KVO3 (Cmcm)
functional: HSE06
computed least direct gap: 4.68 eV
experimental value: KVO3 (Pbcm): band gap 3.1 eV (powder, 295 K, diffuse reflectance)

Cs2AgNiF6 (P4/mmm)
functional: r²SCAN+U
net moment: 0.00 μB/atom

Cr2AsO6 (P4_2/mnm)
functional: r2SCAN
largest atomic moment: 2.10 μB
magnetisation: 0.69 T
size of the spin polarisation at Fermi level: 100 %
lead of parallel spins over the best other order: 16.8 meV per magnetic atom

Ta2W2O11 (R-3m)
functional: PBE
density: 6.01 g/cm³
energy above competing phases: -5 meV/atom
cohesive energy: 6.98 eV/atom

ErPdB4 (I4/mmm)
functional: a learned potential, harmonic, on a structure that the potential relaxed and DFT didn't
lowest optical phonon at Γ (negative if imaginary) by a learned potential: 83 cm⁻¹
highest phonon at Γ without the LO shift by a learned potential: 1165 cm⁻¹
lowest phonon among the waves that double the cell (negative if imaginary) by a learned potential: 73 cm⁻¹
most imaginary phonon (negative, or 0 if there is none) by a learned potential: 0 cm⁻¹
top of the phonon spectrum by a learned potential: 1165 cm⁻¹
mean phonon frequency by a learned potential: 451 cm⁻¹

ordered Rb0.2Li0.8F (I4_1/amd)
functional: r²SCAN0
computed least direct gap: 11.24 eV
density: 3.25 g/cm³

monoclinic dysprosia, compare: structure
functional: RPBE
remark: 4f levels left out
volume in RPBE: 14.40 Å³ per atom
formation energy in RPBE: -3.342 eV per atom
experimental value: Dy2O3 (Ia-3): volume 15.01 Å³/atom (diffraction), formation enthalpy -446 kcal/mol (298 K)

ordered Cs0.5Rb0.5Au (I4_1/amd)
functional: PBE
energy of formation: -0.28 eV/atom

CsMn2Cl6 (Fd-3m)
functional: PBE
largest atomic moment: 3.98 μB
magnetisation: 0.40 T
size of the spin polarisation at Fermi level: 100 %
lead of parallel spins over the best other order: 29 meV per magnetic atom

MnCoSn (P4/nmm)
functional: a learned potential, on a structure that the potential relaxed and DFT didn't
volume by a learned potential, on a structure that it relaxed and DFT didn't: 16.37 Å³ per atom
formation energy by a learned potential, on a structure that it relaxed and DFT didn't: -0.088 eV per atom
energy above rivals by a learned potential, on a structure that it relaxed and DFT didn't: 74 meV per atom

Cu2Mg3Ni2O8 (C2/m)
functional: r2SCAN
largest atomic moment: 1.65 μB
magnetisation: 0.00 T
lead of parallel spins over the best other order: -3 meV per magnetic atom

K2MnVF6 (Fm-3m)
functional: r2SCAN
energy of formation: -3.05 eV/atom

TlLuMg3S5 (Pmm2)
functional: r²SCAN+rVV10
energy of formation: -1.66 eV/atom

BaAuF (P2_1/m)
functional: PBE
energy of formation: -2.24 eV/atom

CsNbBr3Cl3 (R3m)
functional: HSEsol
volume: 36.3 Å³/atom

BaV2OF6 (Cc)
functional: r2SCAN
energy of formation: -3.47 eV/atom